Simulation summary

LDA gives ordered In0.25Ga0.5Al0.25As [No. 12] a theoretical VBM–CBM gap of 0.00 eV.
LDA predicts that LuSc3O6 [No. 146] has a theoretical VBM–CBM gap of 4.18 eV.
M06-SX predicts that zinc-blende gallium(III) antimonide [No. 216] ((001) plane strained biaxially by -1%) has a theoretical VBM–CBM gap of 1.10 eV. As measured, unstrained GaSb (zincblende, F-43m) has a band gap of 0.7 eV (300 K).
HSE06 gives GaAl2P2Sb [I-4m2] (at 1 GPa) a theoretical VBM–CBM gap of 1.60 eV.
SOGGA predicts that ordered In0.75Ga0.25P0.75As0.25 [No. 160] has a theoretical VBM–CBM gap of 0.15 eV.
HISS predicts that TaNb5AsP5 [No. 44] has a theoretical VBM–CBM gap of 0.00 eV.
HSE06 gives zinc carbodiimide (ZnCN2) [No. 122] (under 6 GPa pressure) a theoretical VBM–CBM gap of 5.09 eV. Experimentally, ZnCN2 (I-42d) at ambient pressure has a band gap of 4.32 eV (indirect gap).
HSE06 predicts that BaTl2S2Se2 [No. 66] has a theoretical VBM–CBM gap of 2.07 eV.
DD-RSH-CAM predicts that ordered Cs0.5K0.5NaTe [No. 99] has a theoretical VBM–CBM gap of 3.30 eV.
HISS gives Mo5Al [No. 65] a theoretical VBM–CBM gap of 0.00 eV.
PBEsol0 gives LiNaMoSe4 [No. 82] a theoretical VBM–CBM gap of 2.38 eV.
LDA predicts that elemental fluorine (F) [No. 64] (under 2 GPa pressure) has a theoretical VBM–CBM gap of 2.55 eV.
rVV10 predicts that AuAg4In3 [P-6m2] has a theoretical VBM–CBM gap of 0.00 eV.
HISS predicts that CuAu-ordered AISe has a theoretical VBM–CBM gap of 1.19 eV. In the lab, AgInSe2 (chalcopyrite, I-42d) shows a band gap of 1.24 eV (direct).
HSE06 gives Zr6CuIn [No. 200] a theoretical VBM–CBM gap of 0.00 eV.
HSE06 gives AuPt3 [No. 139] a theoretical VBM–CBM gap of 0.00 eV.
HSE06+D3(BJ) gives 1T-titanium(IV) telluride (+4.5% shear, axes [1-100] and [11-20]) a theoretical VBM–CBM gap of 0.00 eV. In experiments on unstrained TiTe2 (P-3m1), the band gap is 0 eV (metallic, no gap).
HSE06 predicts that Rb2AuCl [No. 160] has a theoretical VBM–CBM gap of 3.01 eV.
HSE06 gives alpha-gallium mononitride a theoretical VBM–CBM gap of 3.19 eV. In experiments on it, the band gap is 3.39 eV (2H, direct).
LDA predicts that LiTlTiF6 [P312] has a theoretical VBM–CBM gap of 3.45 eV.
LAK predicts that ordered InP0.5As0.25Sb0.25 [No. 82] has a theoretical VBM–CBM gap of 0.83 eV.
GFN1-xTB (tight binding) predicts that rock-salt silver monoiodide has a theoretical VBM–CBM gap of 1.70 eV. Measurements on AgI (P63mc) find a band gap of 2.8 eV.
HSE06 predicts that NaCaLuH6 [P-6] has a theoretical VBM–CBM gap of 4.23 eV.
HISS+SOC predicts that GaAl4N2P3 [No. 119] ((001) plane strained biaxially by -0.8%) has a theoretical VBM–CBM gap of 0.87 eV.
HSE12s predicts that HfGe [No. 194] (initially wurtzite) has a theoretical VBM–CBM gap of 0.00 eV. In experiments on HfGe (Pnma), the band gap is 0 eV (metallic, no gap).
HISS gives Sn2PtS6 [No. 164] (at the lattice parameters of Sn2PtSe6) a theoretical VBM–CBM gap of 1.68 eV.
HSE12s gives Sr4InGa5Si2 [Imm2] (on the lattice of Ba4InGa5Si2) a theoretical VBM–CBM gap of 0.00 eV.
HSE06 predicts that Ti4C2GeAl [No. 187] has a theoretical VBM–CBM gap of 0.00 eV.
LDA predicts that HfRhAu2 [No. 123] has a theoretical VBM–CBM gap of 0.00 eV.
PBEsol gives CaMg2Pt3 [P4/mmm] (on the lattice of CaMg2Au3) a theoretical VBM–CBM gap of 0.00 eV.
HSE06 predicts that Pt4Pd4ZnAg [No. 12] has a theoretical VBM–CBM gap of 0.00 eV.
r²SCAN+SOC predicts that Ta2NbWRu2 [Cmmm] has a theoretical VBM–CBM gap of 0.00 eV.